compound  symmetry  case  functional  remark  result  experiment
SnTeO4F2  P-421m  -  G0W0 from r2SCAN  -  calculated Eg^QP (G₀W₀) 4.26 eV  -
HgCs2Se2  Pbam  -  r2SCAN+rVV10  -  surface energy weighted by Wulff facet area fractions 0.24 J/m2; relative area of the most exposed facet family in the Wulff construction 40 %; degree of flatness of the equilibrium particle shape 1.01; particle elongation (Gibbs–Wulff construction) 1.12; Wadell sphericity of the Wulff polyhedron 0.90; E_form (5 nm NP) -0.966 eV/atom  -
L12 Pb3La  -  (111) facet  r2SCAN  -  surface formation energy 0.50 J/m2  -
LiBiTe2  R-3m  -  r2SCAN+rVV10  -  formation energy per atom -0.60 eV/atom  -
Hf8SmCaC3N7  P2/m  (113) facet  r2SCAN  on (113), with the saddle 0.25 eV below the gas  NH3 dissociation barrier starting from the gas-phase molecule at the r2SCAN level 0.00 eV  -
Zr25Te48  P-31m  -  r2SCAN  -  bulk modulus B0 31 GPa  -
rock-salt PrN  Fm-3m  no spin  r2SCAN  -  cell volume per atom 17.7 Å³ per atom  PrN (Fm-3m): volume 16.93 Å³/atom (diffraction)
Tl2CaTe2  P-3m1  start: r²SCAN  GW (G0W0 from r2SCAN)  -  calculated VBM–CBM gap 1.15 eV  -
PaTlO3  Pm-3m  -  r2SCAN  -  formation energy per atom -2.95 eV/atom  -
Sc2Te3  Fddd  -  r2SCAN+rVV10  -  cell volume per atom 29.7 Å³ per atom  volume 29.41 Å³/atom (298 K, diffraction)
Pt8Ge  I4/mmm  (301) facet  r2SCAN  -  surface formation energy 1.51 J/m2  -
HfTiTc  I4mm  no spin  r2SCAN  -  cell volume per atom 17.3 Å³ per atom  -
Be4Te3Se  I-42m  (102) surface  r2SCAN+rVV10  -  E_vac − E_VBM 5.66 eV  -
Ti10Au3N9  R-3m  -  r2SCAN  -  crystallographic density Dx 8.26 g/cm3; E_hull (compound itself excluded from the hull) 12 meV atom⁻¹; crystal binding energy relative to isolated atoms 6.20 eV/atom; total density of states (TDOS) at EF 0.40 per eV per atom  -
SrCaSiO4  Pnma  La on Sr's site  the study of a defect (r2SCAN, against HSE06's band edges, with one trapped carrier's self-interaction removed)  -  defect formation energy at mid-gap under the most favorable growth conditions -1.24 eV  -
MgV3O4  I4/mmm  -  r2SCAN+U  -  cell volume per atom 9.9 Å³ per atom  -
Ni3Pd  P63/mmc  -  r2SCAN  -  cell volume per atom 11.8 Å³ per atom  -
Na2Si2O5  Cmme  -  r2SCAN  -  cell volume per atom 14.4 Å³ per atom  Na2Si2O5 (P21/c): volume 12.80 Å³/atom (diffraction)
YB3F12  R3c  -  r2SCAN  -  magnetic moment 0.00 μB per atom  -
ZrNbGa2Al2  C2/m  -  r2SCAN  -  magnetic moment 0.00 μB per atom  -
Zn6Ba5Li5K6RbGeF36  Cm  -  G0W0 with spin-orbit coupling  -  calculated VBM–CBM gap 7.44 eV  -
Al3Zn3O8  R-3m  -  r2SCAN  -  site magnetic moment (max.) 0.16 μ_B; μ0M 0.09 T; magnitude of the spin polarisation of the Fermi-level density of states 100 %  -
AlScBeO4  Pnma  -  r2SCAN  -  cell volume per atom 9.8 Å³ per atom  -
AlGeAsO6  P42nm  -  HSE06  -  calculated min. direct gap 3.93 eV; calculated Eg (with SOC) 3.93 eV  -
IrThGe  P63/mmc  -  r2SCAN  -  crystallographic density Dx 12.91 g/cm3; E_hull (compound itself excluded from the hull) 0 meV atom⁻¹; crystal binding energy relative to isolated atoms 6.62 eV/atom; total density of states (TDOS) at EF 0.78 per eV per atom  -
Hg5Cd12SnSe6S12  Cm  -  r2SCAN+rVV10  -  cell volume per atom 26.4 Å³ per atom  -
Ba3Cd2As2S2  R-3m  -  DD-RSH-CAM with spin-orbit coupling  -  calculated bandgap difference (lowest direct − fundamental, DD-RSH-CAM) 0.01 eV  -
WAlBiO6  Pna21  -  r2SCAN  -  ε_elec from r2SCAN 5.44  -
Na2TiO3  Cmc21  -  r2SCAN  -  calculated VBM–CBM gap 4.63 eV  -
irarsite (IrAsS)  P213  -  r2SCAN+rVV10  -  bulk modulus B0 188 GPa  -
Na3SbO4  P2/c  -  r2SCAN  -  magnetic moment 0.00 μB per atom  -
Cr3B5  P-62m  -  r2SCAN  -  bulk modulus B0 299 GPa  -